Compound, Space group, System, Theory, Calculated bandgap [eV], expt.
MgZr2Si, #123, -, WC, 0.00, -
lead(IV) sulfide, #58, -, DFT-HSE06, 1.24, -
LaBrI2, Cmcm, "+3% biaxial strain in the (010) plane, other dimensions held", B3PW91, 3.94, -
LaLu3O6, #31, +2% equibiaxial strain in (100), r2SCANh, 3.72, -
La2NCl, R-3m, -, AM05, 0.00, -
Y2ZnGa3Al4, #115, -, DFT-PBEsol, 0.00, -
tungsten triselenide, #57, -, HSE12, 0.69, -
Ca2C4N4SeS3, #1, -, DFT-PBEsol, 3.11, -
AgPtNiZn, #119, -, v2-sregTM, 0.00, -
Zr2AuAg, #139, -, HSE12, 0.00, -
AgLaPt, P4/nmm, -, DFT-HSE06, 0.00, -
HfZrZn2, P4/mmm, -, SCAN+rVV10, 0.00, -
O3-LiMoO2, -, -, vdW-DF3-opt1, 0.00, -
Sr3SbBr3, Pm-3m, -, DFT-r2SCAN, 1.88, -
LiSnAs, #166, "(10-10)-plane biaxial strain: -3%, cell clamped out of plane", LAK, 0.00, -
HfTi2N2, #71, under 2.5 GPa pressure, DFT-HSE06, 0.00, -
LiAg3TiS4, P-43m, -, DFT-HSE06, 2.47, -
VZr2TiN4, Cmmm, -, AM05+SOC, 0.00, -
KNO3, R3m, "+1% biaxial strain in the (10-10) plane, other dimensions held", WC, 3.05, -
YHf2Ir2, #69, -, optB88-vdW, 0.00, -
MgZn5S4Te2, #8, -, DFT-HSE06, 1.95, -
BaMgPH, #186, -1% equibiaxial strain in (0001), DD-RSH-CAM, 2.17, -
HfZr2SeS5, Cm, -, evGW0@PBEsol, 1.74, -
manganese carbodiimide, #166, -, WC, 1.11, "band gap 3.4 eV (powder, 295 K, N K-edge X-ray emission and absorption)"
ZnAl2GeN4, #6, using the ZnAl2SnN4 cell parameters, DFT-HSE06, 2.44, -
Y2PdAg, #123, -1% equibiaxial strain in (110), DFT (LDA), 0.00, -
Sn2Te3, #12, -, HSEsol, 0.00, -
MgPtO3, #63, -, B3LYP, 3.58, -
Cd5OSe4, #119, -, r2SCAN+D3(BJ), 0.85, -
TaZr2S5Se, #156, -, HSE06+D3(BJ), 0.00, -
ordered AlP0.6As0.4, #8, under 2 GPa pressure, B3LYP, 2.75, -
LaScGa2, #225, -, DFT-r2SCAN, 0.00, -